DFT results

Formula  Symmetry  Case  Method  Remark  Result  observed
GdC2  I4/mmm  -  r2SCAN meta-GGA  -  spin magnetic moment μS on the gadolinium atom 6.90 μ_B  -
C15 HfZn2  Fd-3m  -  HSE06+D3  -  spin magnetic moment μS on the hafnium atom 0.62 μ_B  -
Cu3Mg(OH)6Cl2  P-3m1, No. 164  -  optB86b-vdW  -  spin magnetic moment μS on the copper atom 0.63 μ_B  -
B2 YRh  Pm-3m  -  vdW-DF3-opt2  -  spin magnetic moment μS on the rhodium atom 0.00 μ_B  -
AlB2-type yttrium disilicide  -  -  DFT (PBE)  -  lattice parameter a 4.096 Å; c 3.963 Å  a = 3.83, c = 4.14 Å (diffraction)
C15 LaRh2  Fd-3m  -  DFT (PBEsol)  -  E_form -0.67 eV/atom  -
TaMn2  P63/mmc  -  optB86b-vdW  in its own antiferromagnetic order  net spin moment 0.00 Bohr magnetons per atom  -
LBO (LBO)  Pna2_1, No. 33  -  HSE06 hybrid DFT  -  volume 8.9 Å^3/atom  volume 8.98 Å³/atom (123 K, diffraction)
Fe3Si  Fm-3m  -  rVV10  -  B0 203 GPa  -
cubic Laves phase HfV2  -  -  rev-vdW-DF2  -  volume 15.9 Å^3/atom  volume 16.87 Å³/atom (diffraction)
bismuth silicon oxide  I23, No. 197  -  BEEF-vdW  -  calculated Eg (direct) 2.78 eV  -
AlTi4N3 MAX phase  -  -  revPBE+D3  -  G (polycrystalline average) 171 GPa; E_iso 408 GPa; Poisson coefficient ν in the isotropic approximation 0.191; elastic stiffness constant C11 445 GPa; elastic stiffness constant C12 110 GPa; elastic stiffness constant C13 116 GPa  shear modulus 127 GPa (polycrystal, under 1 vol% TiN), Young's modulus 310 GPa (polycrystal, 295 K, ultrasonic pulse-echo), Poisson's ratio 0.22 (polycrystal, 295 K, ultrasonic pulse-echo)
Tl  P63/mmc  -  r2SCAN0  -  lattice parameter a 3.536 Å; c 5.462 Å  a = 3.46 Å (hex)
Tl2BiP2S7  C2/c, No. 15  geometry: r2SCAN-rVV10  CAM-B3LYP  -  calculated band-gap energy 5.39 eV  -
Lu5Si3  P6_3/mcm, No. 193  -  SCAN  -  E_form -0.73 eV/atom  -
pentaniobium trisilicide  I4/mcm, No. 140  -  HSE06 hybrid DFT  -  E_form -0.82 eV/atom  formation enthalpy -485.3 kJ/mol (298 K)
Mg3Cd  P6_3/mmc, No. 194  -  optB88-vdW  -  volume 21.6 Å^3/atom  -
CsSbSe2  P2_1/c, No. 14  -  vdW-DF3-opt2  -  calculated Eg (direct) 1.39 eV  -
RbSb  P2_12_12_1, No. 19  -  DFT (PBE)  -  calculated band-gap energy 0.55 eV  band gap 0.88 eV
Ag2Nb(S2)(P2S6)  Pnma, No. 62  -  DFT (PBE)  -  volume 22.3 Å^3/atom  volume 20.92 Å³/atom (diffraction)
Be4B  P4/nmm  -  rev-vdW-DF2  -  volume 7.8 Å^3/atom  volume 8.00 Å³/atom (diffraction)
CaTa4O11  P6_322, No. 182  -  DFT (PBEsol)  -  εs 37.6  static permittivity 30 (in the basal plane, LCR meter)
rock-salt chromium mononitride  -  -  optB88-vdW  in the listed cell's axes, as a mean over any domains of the calculated Pmmn structure  elastic stiffness constant C11 555 GPa; elastic stiffness constant C12 106 GPa; elastic stiffness constant C13 106 GPa; elastic stiffness constant C33 555 GPa; elastic stiffness constant C44 123 GPa; elastic stiffness constant C66 123 GPa  CrN (Fm-3m): C11 540 GPa (film, X-ray diffraction strain analysis of a polycrystalline coating)
Ba2BiInSe5  Cmc2_1, No. 36  geometry: r2SCAN-rVV10  r2SCAN+rVV10 with independent particles and HSE06's gap, where absorption reaches 1 per μm  by direct transitions alone, 0.43 eV above the indirect gap  calculated optical gap 2.21 eV  band gap 1.4 eV
D88 Zr5Si3  -  -  HSEsol  -  volume 18.7 Å^3/atom  volume 18.71 Å³/atom (diffraction)
Ti4Ni2O  Fd-3m, No. 227  -  MS2  -  lattice parameter a 11.258 Å  a = 11.328 Å (X-ray and neutron powder diffraction)
CsYZnSe3  Cmcm, No. 63  -  r2SCAN meta-GGA  -  calculated band-gap energy 2.64 eV  optical gap 2.41 eV (orthorhombic, (010) face)
cubic strontium dichloride  -  -  optB86b-vdW  -  volume 28.0 Å^3/atom  volume 28.30 Å³/atom (diffraction)
lanthanum copper oxytelluride  P4/nmm, No. 129  -  SCAN  -  volume 20.2 Å^3/atom  -
zinc-blende cadmium(II) selenide  -  -  DFT (PBE)  -  G (polycrystalline average) 15.1 GPa; E_iso 40.7 GPa; Poisson coefficient ν in the isotropic approximation 0.349; elastic stiffness constant C11 56.4 GPa; elastic stiffness constant C12 38.9 GPa; elastic stiffness constant C13 38.9 GPa  CdSe (F-43m): Young's modulus 53 GPa (film, on GaSb (211)B substrate, nanoindentation); CdSe (P63mc): shear modulus 15.3 GPa, Poisson's ratio 0.37
Ba2InSbSe5  Cmc2_1, No. 36  -  DFT (PBEsol)  -  E_form -1.19 eV/atom  -
Ti3SiC2  P63/mmc  -  optB88-vdW  -  E_form -0.89 eV/atom  -